Simulation summary

Hg5Te4Se (space group R3m) was studied in r2SCAN+rVV10, where its rigidity modulus equals 12.8 GPa, its Young's modulus equals 35.1 GPa, its Poisson's ratio σ equals 0.37, its mass per unit volume equals 7.88 g/cc, its bulk modulus of elasticity equals 44.6 GPa and its universal anisotropy factor AU equals 1.5.

Within r2SCAN+rVV10, RbBi2Br7 (rubidium bismuth bromide) (space group #2) is found to have a rigidity modulus of 5.9 GPa, a Young's modulus of 15.8 GPa, a Poisson's ratio σ of 0.33, a mass per unit volume of 5.05 g/cc, a bulk modulus of elasticity of 15.4 GPa and a universal anisotropy factor AU of 0.58.

zinc silicon nitride (space group #122) was studied in DFT-r2SCAN, where its rigidity modulus equals 128 GPa, its Young's modulus equals 321 GPa, its Poisson's ratio σ equals 0.25, its mass per unit volume equals 4.93 g/cc, its bulk modulus of elasticity equals 217 GPa and its universal anisotropy factor AU equals 0.86.

Within r2SCAN+U, SrMn3Cr4O12 (strontium manganese chromium oxide) (space group #204) is found to have a rigidity modulus of 103 GPa, a Young's modulus of 268 GPa, a Poisson's ratio σ of 0.29, a mass per unit volume of 5.40 g/cc, a bulk modulus of elasticity of 217 GPa and a universal anisotropy factor AU of 0.00.

Y6InAs2Se3 (space group C2/m) was studied in r2SCAN+rVV10, where its rigidity modulus equals 46.3 GPa, its Young's modulus equals 115 GPa, its Poisson's ratio σ equals 0.24, its mass per unit volume equals 5.73 g/cc, its bulk modulus of elasticity equals 75.1 GPa and its universal anisotropy factor AU equals 1.1.

Within r2SCAN+rVV10, ordered YSb0.75P0.25 (space group #65) is found to have a rigidity modulus of 45.3 GPa, a Young's modulus of 112 GPa, a Poisson's ratio σ of 0.24, a mass per unit volume of 5.62 g/cc, a bulk modulus of elasticity of 71.0 GPa and a universal anisotropy factor AU of 0.90.

Sc3Rh5Si2 (scandium rhodium silicide) (space group #127) was studied in DFT-r2SCAN, where its rigidity modulus equals 85.3 GPa, its Young's modulus equals 219 GPa, its Poisson's ratio σ equals 0.28, its mass per unit volume equals 7.52 g/cc, its bulk modulus of elasticity equals 169 GPa and its universal anisotropy factor AU equals 0.06.

Within r2SCAN+rVV10, HfP2S6 (space group R3) is found to have a rigidity modulus of 15.0 GPa, a Young's modulus of 36.6 GPa, a Poisson's ratio σ of 0.22, a mass per unit volume of 3.43 g/cc, a bulk modulus of elasticity of 18.7 GPa and a universal anisotropy factor AU of 2.6.

Within r2SCAN+rVV10, La2Ga2Se (lanthanum gallium selenide) (space group #166) is found to have a rigidity modulus of 50.7 GPa, a Young's modulus of 123 GPa, a Poisson's ratio σ of 0.21, a mass per unit volume of 6.44 g/cc, a bulk modulus of elasticity of 70.4 GPa and a universal anisotropy factor AU of 0.86.

Ba2Au3ZnGe4 (barium gold zinc germanide) (space group #115) was studied in DFT-r2SCAN, where its rigidity modulus equals 30.8 GPa, its Young's modulus equals 80.8 GPa, its Poisson's ratio σ equals 0.31, its mass per unit volume equals 9.02 g/cc, its bulk modulus of elasticity equals 71.9 GPa and its universal anisotropy factor AU equals 0.22.

TaNi3Zn2 (space group P4/mmm) was studied in DFT-r2SCAN, where its rigidity modulus equals 69.7 GPa, its Young's modulus equals 186 GPa, its Poisson's ratio σ equals 0.33, its mass per unit volume equals 10.9 g/cc, its bulk modulus of elasticity equals 186 GPa and its universal anisotropy factor AU equals 2.0.

Within DFT-r2SCAN, hexagonal MnNiGa is found to have a rigidity modulus of 67.5 GPa, a Young's modulus of 174 GPa, a Poisson's ratio σ of 0.29, a mass per unit volume of 7.83 g/cc, a bulk modulus of elasticity of 137 GPa and a universal anisotropy factor AU of 0.39. As measured, it has a bulk modulus of 93.7 GPa (hexagonal, low-pressure, 300 K, synchrotron powder XRD in diamond anvil cell).